| Crystal | Symmetry | System | Method | Remark | Result | lab value |
|---|---|---|---|---|---|---|
| ordered Cd₀.₂₅Zn₀.₇₅O | P4̄m2 | +1% [001] uniaxial strain | r²SCANh | - | calculated smallest direct gap 1.480 eV | Cd0.25Zn0.75O (alloy, P63mc): band gap 2.46 eV (film, near-band-edge luminescence) |
| Cu2SiS3 | Cmc21 | -2% uniaxial strain along [100] | HSE | - | calculated smallest direct gap 2.665 eV; total energy per atom referenced to zero strain 2.171 meV atom⁻¹; uniaxial tensile stress (negative in compression) -1.954 GPa | unstrained Cu2SiS3 (Cc): band gap 2.56 eV (powder) |
| rock-salt GeS | Fm3̄m | - | PBEsol+SOC | doubtful: the gap is so narrow that the bands may be crossed or inverted | calculated smallest direct gap 0.083 eV | GeS (Pnma): smallest direct gap 1.6 eV (single crystal, room-temperature absorption) |
| ordered Ba₀.₅Ca₀.₅Ga₂O₄ | Imm2 | - | r²SCAN+D3(BJ)-ATM | - | calculated smallest direct gap 3.849 eV | - |
| KScO₂ | P6₃/mmc | - | SCAN | - | calculated smallest direct gap 4.782 eV | - |
| γ-Si₃N₄ | - | +2.4% [001] uniaxial strain, lateral dimensions fixed | MS0 | - | calculated smallest direct gap 3.913 eV | unstrained Si3N4 (γ, spinel, Fd-3m): band gap 5.05 eV |
| NaCl-type MgTe | - | +4.5% biaxial strain in (111), no Poisson relaxation | vdW-DF3-opt1 | doubtful: the gap is so narrow that the bands may be crossed or inverted | calculated smallest direct gap 1.460 eV | unstrained MgTe (F-43m): band gap 3.5 eV (quoted in the Experimental column of Table 1) |
| NaAlS₂ | P4̄m2 | - | r²SCANh | - | calculated smallest direct gap 3.883 eV | - |
| KSnH | Ama2 | - | r²SCAN0 | - | calculated smallest direct gap 1.668 eV | - |
| Sr₄Sb₂O | I4mm | at the lattice parameters of Sr₄Bi₂O | TM | - | calculated smallest direct gap 1.160 eV | - |
| SrCa2P2 | P-3m1 | - | HSE | - | calculated smallest direct gap 2.756 eV | - |
| BiSbSeTe2 | P2/m | -1.5% uniaxial strain along [010] | HSE12 | - | calculated smallest direct gap 0.665 eV | - |
| RbYO2 | R-3m | - | DFT-LDA | - | calculated smallest direct gap 3.650 eV | - |
| HfZr₂C₃ | P3m1 | +1.6% biaxial strain in (0001), no Poisson relaxation | AM05 | - | calculated smallest direct gap 0.378 eV | - |
| SrCO₃ | R32 | - | r²SCAN | - | calculated smallest direct gap 5.341 eV | - |
| ordered Mg₀.₅Zn₀.₅S₀.₂₅Se₀.₇₅ | R3m | - | HSE | - | calculated smallest direct gap 2.738 eV | - |
| γ-InSe | - | -2% [11̄00] uniaxial strain | r²SCAN+D3(BJ) | - | calculated smallest direct gap 0.959 eV | unstrained InSe (rhombohedral, R3m): smallest direct gap 1.35 eV |
| CaAg₂TiS₄ | I4̄ | - | OFR2 | - | calculated smallest direct gap 1.843 eV | - |
| Rb₂MgSnSe₄ | I4̄ | - | DD-RSH-CAM | - | calculated smallest direct gap 3.567 eV | - |
| YTlSTe | R3m | - | HSE | - | calculated smallest direct gap 3.030 eV; direction-averaged hole mass mh (harmonic mean) 0.329 m₀; shear modulus (VRH average) 14.51 GPa; Hill Young's modulus EH 37.12 GPa; c11 64.56 GPa; c12 20.28 GPa | - |
| CsNa₂P | Pmmn | - | r²SCAN0 | - | calculated smallest direct gap 1.890 eV | - |
| Y2O2Te | I4/mmm | +1.6% uniaxial strain along [100], other dimensions held | SCAN0 | - | calculated smallest direct gap 3.904 eV | - |
| beta-HfMo₂O₈ | - | biaxially strained by +2% in the (001) plane | HSE | - | calculated smallest direct gap 4.410 eV | - |
| K₂LaYO₄ | P2/m | - | BLYP | - | calculated smallest direct gap 3.709 eV | - |